Al3GaN4 (P-43m)
functional: DFT-r2SCAN
calculated bandgap energy: 4.00 eV
measured: Al0.75Ga0.25N (alloy, wurtzite, P63mc): band gap 5.25 eV (film, 300 K, deep-UV photoluminescence)

ScSbO4 (Cmmm), -3% (010) biaxial strain
functional: MACE-MPA-0 (machine-learned potential)
volume per atom: 11.7 Å3/atom

Zr2TaRu6In3 (Cmmm)
functional: DFT-HSE06
calculated bandgap energy: 0.00 eV

PbSnS2 (R-3m), +1% biaxial strain in the (0001) plane
functional: mBJ
calculated minimum direct energy gap: 0.556 eV

YNb2Ge2 (I4/mmm)
functional: PET-OMat-S (machine-learned potential)
C44: 77.47 GPa
ν (Hill average): 0.358

MgHgS2 (Pmc2_1)
functional: PET-OMat-S+D3(BJ) (machine-learned potential)
lowest zone-center optical phonon frequency (negative if imaginary): 20.57 1/cm

rhombohedral perovskite LaAlO3, uniaxially strained by +0.8% along [0001]
functional: HISS
calculated bandgap energy: 6.06 eV
measured: unstrained LaAlO3 (perovskite, R-3c): band gap 5.6 eV

KLiBe2As2 (P-3m1)
functional: MS0
harmonic average of the effective mass of holes over crystal directions: 0.387 m₀

orthorhombic PtSi (Pnma), +3% biaxial strain in the (100) plane
functional: HISS
remark: without LO-TO splitting
highest optical phonon frequency at Γ: 406 1/cm

Na3H2At (I4/mmm), +2% (001) biaxial strain
functional: DFT-r2SCAN
volume per atom: 21.8 Å3/atom

FrOsF6 (R-3)
functional: DFT-r2SCAN
calculated bandgap energy: 2.15 eV

La6SbAs2Te3 (C2/m)
functional: DFT (LDA)
volume per atom: 31.0 Å3/atom

Mo4GaGe (P4/mmm)
functional: SCAN+rVV10
electronic density of states near the Fermi level (within about 0.2 eV): 0.662 states/eV per atom

Na2TlInI4 (P2/m)
functional: DFT-HSE06
calculated bandgap energy: 3.01 eV

NiAs-type MgSe (P63/mmc), +3% biaxial strain in the (0001) plane
functional: DFT (LDA)
calculated bandgap energy: 1.68 eV
measured: unstrained MgSe (zinc blende, F-43m): band gap 4.05 eV (300 K)

BeCd2O3 (Imm2), constrained to the BeZn2O3 lattice
functional: DFT-PBEsol
average nearest-neighbor distance: 1.704 angstrom
mean bond length between the Cd site and its 4 nearest neighbours: 2.046 angstrom

TaRu3RhAl3 (Amm2)
functional: DFT-PBEsol
ΔE_f: -0.77 eV atom⁻¹

Y3NiCu2Al3 (P-62m)
functional: HSEsol
calculated bandgap energy: 0.00 eV

Al3BSb4 (R3m)
functional: DFT-PBEsol
volume per atom: 26.3 Å3/atom

Sr2HfZrO6 (I4/m)
functional: r²SCAN+D3(BJ)-ATM
remark: doubtful: the cell and its end members may not have kept one structure
alloy formation enthalpy from the I4/mcm parent compounds SrHfO3 and SrZrO3: -0.006 meV per atom

kesterite Cu2ZnGeSe4
functional: DFT (LDA)
volume per atom: 20.7 Å3/atom
measured: Cu2ZnGeSe4 (I-42m): volume 21.73 Å³/atom (diffraction)

Mg2Mo3O8 (P6_3mc)
functional: DFT-HSE06
remark: doubtful: the cells may differ in a second way, such as a distortion that only some of them made, so their differences needn't come from the stated change
calculated minimum direct energy gap: 1.945 eV

TiPtSSe3 (Pm)
functional: DFT-r2SCAN
calculated minimum direct energy gap: 0.605 eV

Ag2ZnPbS4 (I-4), -1% (001) biaxial strain
functional: r²SCAN+rVV10
volume per atom: 23.2 Å3/atom

Hf2PtSi2 (Immm)
functional: WC
electronic density of states near the Fermi level (within about 0.2 eV): 0.498 states/eV per atom

BaCu3O4 (Cmmm), uniaxially strained by +4.5% along [001]
functional: DFT-PBEsol
electronic density of states near the Fermi level (within about 0.2 eV): 0.330 states/eV per atom
DOS spin polarization near E_F: 1.69 %
largest local magnetic moment (spin contribution): 0.181 μB

Sr2ZnS2F2 (P-4m2)
functional: GW (G₀W₀@r²SCAN)
calculated bandgap energy: 4.49 eV

CaMnF6 (R-3)
functional: SevenNet-l3i5 (machine-learned potential)
volume per atom: 16.7 Å3/atom

Hf5Cr (Cmmm)
functional: AM05
remark: doubtful: it includes the strain energy of another functional's geometry
ΔE_f: 0.11 eV atom⁻¹

SrCaCd2 (Fm-3m), constrained to the SrCaAg2 lattice
functional: optPBE-vdW
electronic density of states near the Fermi level (within about 0.2 eV): 0.676 states/eV per atom
Fermi velocity averaged over the Fermi surface: 5.700 10⁵ m/s

Sr2IrH5 (I4mm), uniaxially strained by +3.6% along [001]
functional: DFT-HSE06
lowest zone-center optical phonon frequency (negative if imaginary): 108.7 1/cm

K2TlBiI4Br2 (P1)
functional: DFT-PBEsol
ΔE_f: -1.14 eV atom⁻¹